Simulation summary

Q: What does LDA give for TaNb$_5$N$_6$ (R3) (remark: doubtful: it includes the strain energy of another functional's geometry)?
A: The energy of formation is -1.29 eV per atom.

Experimentally, Na2SeO4 (Fddd) has a refractive index of 1.506 (powder, at 589 nm, least principal value, grain immersion).
Q: What does PBEsol give for sodium selenate (Cmcm)?
A: The lowest optical phonon at the zone centre (negative if imaginary) is 13.81 cm⁻¹, the mean electronic relative permittivity is 2.539 and the long-wavelength refractive index (mean over directions) is 1.593.

Task: estimate the HSE06 result for ordered Cd$_{0.75}$Zn$_{0.25}$S (R$\bar{3}$m) (external pressure of 12 GPa).
Answer: calculated smallest direct gap 1.135 eV and median energy of the optical transitions 6.067 eV

Q: What does HSE06 give for CsRb2RhO4 (I-4m2) (-1% uniaxial strain along [001])?
A: The net moment is 0.25 μB per atom.